Computed values

formula & symmetry & system & method & remark & result & expt. \\
\hline
ZrN & P63/mmc & - & SCAN & - & V/N 12 Å^3/atom & ZrN (Fm-3m): volume 11.99 Å³/atom (diffraction) \\
Cd3ZnSe3Te & Pm & - & DFT (PBEsol) & - & bulk modulus 51 GPa & - \\
Nb2Ca3O8 & R-3m & - & G0W0+BSE & - & exciton binding energy (lowest direct state) 0.806 eV; lowest dipole-allowed exciton energy 5.536 eV; index of refraction n at a wavelength of 589 nm accounting for electron-hole attraction 1.952 & - \\
Sb4Te4SeS & P2/m & - & r²SCAN+D3(BJ) & doubtful: the gap is so narrow that the bands may be inverted & hole effective mass (harmonic mean over directions) 0.097 m₀ & - \\
4H-SiC & - & under 5 GPa pressure & DFT (PBEsol) & - & polycrystalline shear modulus in the Voigt-Reuss-Hill approximation 189.7 GPa; VRH Young's modulus 451.1 GPa; elastic constant C11 523.2 GPa; elastic constant C12 132.6 GPa; elastic constant C13 72.11 GPa & SiC (4H, P63mc) at ambient pressure: C11 507 GPa (single crystal, Brillouin scattering), C13 52 GPa (300 K); SiC (hexagonal (4H, 6H), P63mc) at ambient pressure: C12 95 GPa (single crystal, one value given for both 4H and 6H); SiC (mixed 4H and 6H, P63mc) at ambient pressure: Young's modulus 440 GPa (ceramic, 1 wt% C added, 0.22 wt% O in powder, mainly 6H); SiC (α, P63mc) at ambient pressure: shear modulus 177 GPa (ceramic, sintered) \\
Co2Mo & Immm & - & AM05 & - & near-Fermi-level density of states (DOS, window half-width ≈ 0.2 eV) 1.314 states/eV per atom; mean carrier speed at the Fermi energy 2.748 10⁵ m/s; spin polarization P close to the Fermi level -31.49 %; maximum site-projected spin moment 0.509 Bohr magnetons & - \\
LaScO3 & R-3 & - & PET-OMat-S+D3(BJ) (machine-learned potential) & - & V/N 14 Å^3/atom & LaScO3 (Pnma): volume 13.31 Å³/atom (diffraction) \\
Pb5C4Ge & Cm & - & PET-OMAD-S (machine-learned potential) & - & bulk modulus 75 GPa & - \\
ordered Mg0.75Zn0.25Se & Amm2 & - & DFT-LDA & - & hole effective mass (harmonic mean over directions) 0.655 m₀; enthalpy of mixing ΔH_mix from the P42/mnm end members MgSe and ZnSe 16.34 meV per atom & - \\
Mg2KRbAs2 & P4mm & with the lattice vectors of RbKMg2P2 & HLE17 & - & calculated minimum direct band gap 2.218 eV & - \\
Y4SbS3 & I4/mmm & - & optB88-vdW & - & formation energy -2.0 eV per atom & - \\
MoHfS3Te & P3m1 & - & DFT-LDA & doubtful: it includes the strain energy of another functional's geometry & formation energy -1.0 eV per atom & - \\
BaLa2ZrO6 & R3 & - & WC & - & V/N 17 Å^3/atom & - \\
VZr2S2Se4 & P3m1 & - & rVV10 & - & calculated VBM–CBM gap 0.0 eV & - \\
Ga4CN2O & I-42m & - & MACE-MPA-0 (machine-learned potential) & - & V/N 12 Å^3/atom & - \\
LiInSnTe3Se & P1 & - & r2SCAN meta-GGA & - & V/N 34 Å^3/atom & - \\